First-principles data

In the lab, Ge2Mn6Sn4Y (P6/mmm) shows an ordered moment of 2.19 μB (hexagonal, Ge on 2c, single crystal, for Mn, 1.5 K, single-crystal neutron diffraction). According to r²SCAN, hexagonal Ge2Mn6Sn4Y (No. 191) has a maximum local magnetic moment of 3.58 μ_B and a magnitude of the spin polarisation P at the Fermi energy of 51 %.

According to r²SCAN+rVV10, rhombohedral BrCa2N (No. 166) has a formation energy per atom of -1.7 eV per atom.

At the PBE level, tetragonal SbTi2 (No. 139) shows a shear elastic modulus of 33 GPa and an E of 89 GPa.

At the r²SCAN+rVV10 level, rhombohedral Br3PbTl (No. 148) shows a formation energy per atom of -1.0 eV per atom.

At the HSE06 level, triclinic Ag2O4V (No. 2) shows a calculated band-gap energy of 1.0 eV.

According to r²SCAN+rVV10, Rb4Mn7As6 (C2) has a formation energy per atom of -0.5 eV per atom.

According to r²SCAN, monoclinic As4OsRu (No. 10) has an atomic volume of 17 Å^3/atom.

According to r²SCAN+U+rVV10, orthorhombic Cl4MnSn (No. 43) has a largest altermagnetic splitting between spin-up and spin-down bands of 0.14 eV, an average AM spin splitting of 0.032 eV and a stabilization energy of the best altermagnetic state over the best non-altermagnetic state of 2.9 meV per magnetic atom.

According to r²SCAN, rhombohedral LaRbS2 (No. 166) has a density of 3.88 g/cc, an E_hull (compound itself excluded from the hull) of -156 meV atom⁻¹ and a cohesion energy of 4.83 eV per atom.

According to PBE, tetragonal O4RaW (No. 88) has a density of 7.08 g/cc and a cohesion energy of 6.34 eV per atom.

At the r²SCAN level, orthorhombic Bi2F5K3O2 (No. 36) shows a magnetic moment of 0.0 Bohr magnetons per atom.

According to PBE, hexagonal Co3Mg2Mn (No. 194) has a maximum local magnetic moment of 2.53 μ_B, a saturation magnetisation μ_0M_s of 0.00 T, a magnitude of the spin polarisation P at the Fermi energy of 0.0 % and a FM stabilisation energy against the most favourable competing order of -10 meV per magnetic atom.

At the r²SCAN+U level, rhombohedral Ba2FeO6Ti (No. 166) shows an atomic volume of 13 Å^3/atom.

According to r²SCAN+U+rVV10, cubic Cl6Cs2Mo (No. 225) (remark: the magnetic order is undecided) has a maximum local magnetic moment of 1.45 μ_B, a saturation magnetisation μ_0M_s of 0.09 T and a FM stabilisation energy against the most favourable competing order of 0.0 meV per magnetic atom.

In experiments on Na2Te (Fm-3m), the formation enthalpy is -84 kcal/mol (298 K). According to r²SCANh, cubic Na2Te (No. 225) has a formation energy per atom of -1.2 eV per atom.

At the r²SCAN level, rhombohedral Fe4O7SrTl (No. 160) shows a magnetic moment of 0.7 Bohr magnetons per atom.